formula	symmetry	system	functional	remark	result	experiment
Co₄SiGe₃	R3, #146	(0001) biaxial strain, ε = +1%	MACE-MPA-0 (machine-learned potential)	-	volume 12.1 Å³/atom	-
Hf₃SSe₅	P3m1, #156	under an applied pressure of 4 GPa	PET-OMAD-S+D3(BJ) (machine-learned potential)	-	volume 20.6 Å³/atom	-
RuFeTe₄	P2/m, #10	uniaxial [010] strain of +2%	LDA	-	energy relative to the unstrained cell 4.535 meV/atom; uniaxial stress, positive in tension 3.457 GPa	-
zinc-blende SiGe	-	-	rev-vdW-DF2	-	volume 22.0 Å³/atom	-
Sc2Ge2Te5	P-3m1	-1% biaxial strain in the (0001) plane	rev-vdW-DF2	-	lattice constant a 4.129 Å; lattice constant c 17.18 Å; density 5.717 g/cm³; mean distance to the nearest neighbour 2.906 Å; shortest distance from Ge to its first shell of neighbours 2.951 Å; longest distance from Ge to its first shell of neighbours 2.979 Å	-
InAlB₂N₄	Pm, #6	(010) biaxial strain, ε = +2%	PBE	doubtful	hole mass (harmonic mean over directions) 0.345 m_e	-
W₅Mo	Cmmm, #65	uniaxial [100] strain of -1%	EAM (force field)	-	volume 15.8 Å³/atom	-
L12 Pt₃Fe	-	-	r2SCAN	not the ground state	density of states within about 0.2 eV of the Fermi level 0.763 states/eV per atom; mean Fermi velocity 4.085 10⁵ m/s; spin polarisation near the Fermi level -22.09 %; largest spin moment on one atom 3.525 μB	ordered moment 3.3 μB (for Fe, neutron diffraction)
hexagonal gallium nitride	-	uniaxial [11̄00] strain of -1%	HSE06@PBE	-	computed band gap 2.92 eV	unstrained GaN (hexagonal, P63mc): band gap 3.4 eV
Pt₇Li	Fm3̄m, #225	-	GFN1-xTB (tight binding)	-	volume 15.6 Å³/atom	volume 14.41 Å³/atom (diffraction)
Mn₂SeTe	P6̄m2, #187	biaxially strained by +1.6% in the (0001) plane, cell otherwise fixed	PBE	-	magnetic moment 0.00 μB/atom	-
Zr₂Rh	I4/mcm, #140	(001) biaxial strain, ε = -0.75%	LDA	-	density of states within about 0.2 eV of the Fermi level 1.317 states/eV per atom	-
MgZnW2O8	P2	-2.4% uniaxial strain along [001]	HSE06@PBE	-	computed smallest direct gap 5.009 eV	-
PtZnSe2	C2/m	-	PET-MAD-S 1.6 (machine-learned potential)	-	formation energy -0.40 eV/atom	-
CoBiTe	P2/m, #10	uniaxial [100] strain of +1.2%	PET-MAD-S 1.6 (machine-learned potential)	-	volume 22.4 Å³/atom	-
MgCdZn₂O₄	P3m1, #156	(0001) biaxial strain, ε = +1.5%	PBE	-	volume 13.6 Å³/atom	-
BeCd₄Se₂Te₃	Cm, #8	uniaxial [001] strain of -2%	PET-OMAD-S+D3(BJ) (machine-learned potential)	-	volume 27.8 Å³/atom	-
Nb₃NiSi₄	Pm, #6	-	MACE-MPA-0 (machine-learned potential)	-	formation energy -0.48 eV/atom	-
Nb₂Ti₃N₅	I4/mmm, #139	uniaxial [100] strain of +1%	LDA	-	density of states within about 0.2 eV of the Fermi level 0.429 states/eV per atom; energy relative to the unstrained cell 1.358 meV/atom; uniaxial stress, positive in tension 4.393 GPa	-
SnGe₂Si₃N₈	C2, #5	-	PET-OMat-S (machine-learned potential)	-	formation energy -0.45 eV/atom	-
TaReS₂Se₂	R3m, #160	-	PBE+D3(BJ)	-	volume 18.7 Å³/atom	-
YSc₄N₅	I4/m, #87	(110) biaxial strain, ε = -1%	PBEsol	-	volume 11.6 Å³/atom	-
CuGe2Pb3O6	P4mm	-	rev-vdW-DF2	-	largest spin moment on one atom 0.078 μB	-
InB₄Sb₅	Cm, #8	-	PET-OMat-S (machine-learned potential)	-	formation energy 0.42 eV/atom	-